DFT results

Hf5SiN8 (space group R-3m) by PET-OMAD-S (machine-learned potential) → mean atomic volume 12.2 Å^3/atom
spinel MnRh2O4 by MACE-MPA-0 (machine-learned potential) → mean atomic volume 11.9 Å^3/atom
In2GaSb3 (space group P3m1) by PET-MAD-S 1.6 (machine-learned potential) → mean atomic volume 33.0 Å^3/atom
Zn2Sn2P3As (space group C2) by PBEsol → mean atomic volume 22.9 Å^3/atom
TaW3Se5Te3 (space group Pm) by PBE+D3(BJ) → mean atomic volume 21.9 Å^3/atom
GeSi2 (space group I-4m2), +2% uniaxial strain along [001] by PBE → mean atomic volume 21.6 Å^3/atom
lanthanum zinc titanate (space group Fm-3m) by r2SCAN → mean atomic volume 12.1 Å^3/atom [experimental value: La2ZnTiO6 (P21/c): volume = 12.33 Å³/atom (diffraction)]
AgLi2CuS2 (space group P-6m2), at 12 GPa by LDA → mean atomic volume 12.9 Å^3/atom
Si (space group I-43m) by PBE → mean atomic volume 22.4 Å^3/atom [experimental value: Si (Fd-3m): volume = 20.02 Å³/atom (diffraction)]
cobalt digermanide (space group Cmce) by PET-OMAD-S (machine-learned potential) → mean atomic volume 14.0 Å^3/atom
MnLi2Sn (space group Fm-3m) by PBE → mean atomic volume 16.6 Å^3/atom
Cs4LiFeBr8 (space group P4/mmm), +4.5% biaxial strain in the (001) plane by PET-OMat-S (machine-learned potential) → mean atomic volume 50.3 Å^3/atom
HfZrGe2O8 (space group I-4), +2% biaxial strain in the (100) plane by PBE → mean atomic volume 11.0 Å^3/atom
AgCu3O2 (space group R-3m), at 16 GPa by PBEsol → mean atomic volume 12.1 Å^3/atom
Cd2SSe (space group P3m1), at 1.5 GPa by SevenNet-l3i5 (machine-learned potential) → mean atomic volume 27.3 Å^3/atom
Ba2SrHfTi2O9 (space group Cmmm), -1% biaxial strain in the (001) plane by r2SCAN → mean atomic volume 12.9 Å^3/atom
PdMnSb (space group I-4m2) by PBEsol (remark: not the ground state) → mean atomic volume 19.5 Å^3/atom [experimental value: PdMnSb (F-43m): volume = 20.16 Å³/atom (diffraction)]
IrPdSi2 (space group Pmn2_1), -1.5% biaxial strain in the (001) plane by r2SCAN → mean atomic volume 14.3 Å^3/atom
Zn2STe (space group R3m), +0.75% uniaxial strain along [0001] by PBE → mean atomic volume 24.7 Å^3/atom
VNbSe4 (space group Cmmm) by PBEsol → mean atomic volume 21.2 Å^3/atom
GaAl2SbAs2 (space group I-4m2), at 2 GPa by PBE → mean atomic volume 25.0 Å^3/atom
PbSrGe2O6 (space group P4/mmm) by PBE → mean atomic volume 11.6 Å^3/atom
YSc3InN5 (space group Imm2), at 5 GPa by PBE → mean atomic volume 12.2 Å^3/atom
SnGeSi (space group C2/m), +1% biaxial strain in the (001) plane by LDA → mean atomic volume 24.6 Å^3/atom